DFT results

PW91 predicts that NaLiTaNbO6 (R3) has a mean electron effective mass of 1.18 electron masses.

vdW-DF-cx gives Al2PAs (R3m) (remark: doubtful: it includes the strain energy of another functional's geometry) a formation energy of -0.5 eV per atom.

PBEsol predicts that a (10-10)-oriented surface of wurtzite CdSe (14.9-Å-thick slab) has a surface energy of 0.3 J/m².

MACE-MPA-0 (machine-learned potential) predicts that the (100) surface of Ga3As2Sb (I-4m2) (10.3 Å film) has a surface energy of 0.5 J/m².

PET-OMat-S (machine-learned potential) gives a (11-20)-oriented surface of breithauptite (NiSb) (7.8-Å-thick slab) a surface energy of 0.9 J/m².

r²SCAN predicts that a (001)-oriented surface of Ti (#225) (8.2-Å-thick slab) has a density of states within about 0.2 eV of the Fermi level of 1.389 states/eV per atom.

PBE predicts that PtPdRu2Ni2Si3 (Amm2) (remark: doubtful: it includes the strain energy of another functional's geometry) has an energy of mixing from PtPd3Ni2Si3 and PtRu3Ni2Si3 in the Amm2 structure of 17.47 meV/atom.

vdW-DF-C09 gives a sheet of 2H-NbS$_{2}$ (layer count 3) a work function of 6.2 eV.

LDA gives Sb substituting for Ge (site 2 of 3) in Ge7Si (R3) (3.57% Sb) a density of states within about 0.4 eV of the Fermi level of 0.249 states/eV per atom.

PBEsol predicts that a neutral Sn-site vacancy (V$_\text{Sn}$) in Cu$_{6}$SnGe (#25) (pure-element reservoirs, 32-atom supercell) has a formation energy of 1.7 eV.

HSE06@PBE gives a sheet of epsilon-GaTe (#187) (layer count 2) (remark: doubtful) an ionization potential of 5.1 eV. As measured, GaTe (C2/m) has an ionisation energy of 4.95 eV.

r²SCAN gives Nb4As3P (Cm) a volume of 17 Å³ per atom.

LDA gives a (100) film of GeTe (approximately 12 Å thick, with Sn on the outermost Ge sites) a calculated smallest direct gap of 0.373 eV.

HSE06@PBE predicts that GaAl$_{2}$N$_{3}$ (#6) has a calculated widest gap near the Fermi level of 4.324 eV and a calculated gap between filled and empty levels of 4.324 eV. Measurements on GaAl2N3 (alloy, P63mc) find a band gap of 4.87 eV (film, optical transmittance and reflectance).

PBE gives a neutral Mg-site vacancy (V$_\text{Mg}$) in wurtzite MgTe (36-atom supercell at -0.75% (0001) epitaxial strain) a mean outward shift of the defect site's first shell of neighbours of -0.102 Å and a largest shift of a host atom of 0.134 Å.

r²SCAN predicts that neutral antisite Ga on the Sb sublattice (Ga$_\text{Sb}$) (next to 2 Ga and 2 In) in In$_{5}$Ga$_{2}$AlSb$_{8}$ (#38) (32-atom supercell) has a mean outward shift of the defect site's first shell of neighbours of -0.176 Å and a largest shift of a host atom of 0.216 Å.

PBE predicts that YSc$_{4}$N$_{5}$ (#71) has a lattice constant a of 3.243 Å, a lattice constant b of 4.611 Å and a lattice constant c of 16.26 Å.

PBE predicts that a (10-11)-oriented surface of GeSb$_{2}$Te$_{4}$ (#166) (11.0-Å-thick slab) has a work function of 4.3 eV.

HSE06@PBE gives a neutral Si-on-Ge antisite in GeSi9 (R3m) (40-atom cell) a calculated widest gap near the Fermi level of 1.122 eV and a calculated gap between filled and empty levels of 1.122 eV.

r²SCAN gives FeCl$_{2}$ (#166) a density of states within about 0.2 eV of the Fermi level of 0.712 states/eV per atom, a mean Fermi velocity of 1.638 10⁵ m/s, a spin polarisation near the Fermi level of -100 % and a largest spin moment on one atom of 3.523 μB. In the lab, it shows an ordered moment of 4.5 μB (rhombohedral, for Fe, neutron diffraction).

PBEsol gives a (0001)-oriented surface of MnFe$_{2}$Ni$_{9}$ (#164) (6.1-Å-thick slab) a mean distance to the nearest neighbour of 2.448 Å, a distance between the film's outermost nuclei of 3.987 Å and a shortest distance between two atoms of 2.448 Å.

LDA gives a neutral Ta-site vacancy (V$_\text{Ta}$) in TaWMo$_{2}$N$_{4}$ (#156) (pure-element reservoirs, 32-atom supercell) (remark: doubtful: it includes the strain energy of another functional's geometry) a formation energy of 1.1 eV.

PW91 predicts that a (11-20)-oriented surface of AgBiS$_{2}$ (#166) (8.1-Å-thick slab) has an electron affinity of 3.8 eV.

HSE06@PBE gives a (001)-oriented surface of ZnSnO$_{3}$ (#12) (7.7-Å-thick slab) a calculated smallest direct gap of 3.197 eV. Experimentally, bulk ZnSnO3 (R-3) has an optical gap of 3.7 eV (at an unstated temperature, by optical absorption).

PBEsol predicts that NaBiTiSnO$_{6}$ (#146) has a hole mass (harmonic mean over directions) of 1.477 m_e, a shear modulus (Hill average) of 68.14 GPa, a Young's modulus (Hill average) of 176.3 GPa, an elastic constant C11 of 259.2 GPa, an elastic constant C12 of 131.0 GPa and an elastic constant C13 of 82.75 GPa.

PBEsol predicts that Mg2SiGeO6 (P1) has a density of 4.031 g/cm³, a mean distance to the nearest neighbour of 1.802 Å and a mean distance from Si to its 6 nearest neighbours of 1.851 Å.

PBEsol predicts that a neutral Sc-site vacancy (V$_\text{Sc}$) in half-Heusler ScNiSb (pure-element reservoirs, 24-atom supercell) has a formation energy of 4.0 eV.

PBE+D3(BJ) predicts that a Se-on-Cl substitution (Se$_\text{Cl}$) (next to 1 Ca and 2 Mg) in CaMgCl$_{4}$ (#12) (1 out of 24) has a net spin moment of the cell of 1 μB and a largest spin moment on one atom of 0.501 μB.

PBE predicts that the (111) surface of C (Fd-3m) (10.3 Å film, hydrogen-capped) (remark: doubtful) has a calculated smallest direct gap of 3.601 eV. Experiment gives bulk C (diamond, Fd-3m) a smallest direct gap of 7.4 eV (300 K).

PBEsol predicts that a (001)-oriented surface of baddeleyite-type HfO$_{2}$ (5.2-Å-thick slab) has an electron affinity of 2.9 eV. When HfO2 (phase not stated) is measured, the electron affinity is 2.7 eV.

r²SCAN gives the neutral Ga self-interstitial (Ga$_\text{i}$) in LaPd$_{2}$Ga$_{3}$ (#191) (pure-element reservoirs, 36-atom supercell) (remark: doubtful: it includes the strain energy of another functional's geometry) a formation energy of 1.8 eV.

PBE predicts that a neutral Ga-site vacancy (V$_\text{Ga}$) (site 3 of 4) in Ga$_{4}$Al$_{3}$As$_{7}$ (#8) (42-atom supercell) has a largest spin moment on one atom of 0.117 μB.